First-principles data

HfZrN2 in Pmmn, orthorhombic / DFT-PBEsol / atomic volume 11.6 Å3/atom
CsRb3F4 in Pm-3m, cubic / PET-MAD-S 1.6 (machine-learned potential) / atomic volume 23.7 Å3/atom
NbTa2Si6 in C222, orthorhombic / DFT-r2SCAN / atomic volume 14.5 Å3/atom
zinc-blende BeS / DFT-r2SCAN / atomic volume 14.5 Å3/atom
SiO2 in Pna21, orthorhombic / DFT-PBE / atomic volume 15.5 Å3/atom [observed: SiO2 (P3221): volume 13.03 Å³/atom (diffraction)]
KAgAlF5 in Pmmm, orthorhombic / PBE+D3(BJ) / atomic volume 15.5 Å3/atom
Sr2ZrTiO6 in P4/mmm, tetragonal / rigid-ion Morse (force field) / atomic volume 13.2 Å3/atom
BiNbTe4 in Pmn21 / PBE+D3(BJ) / atomic volume 30.0 Å3/atom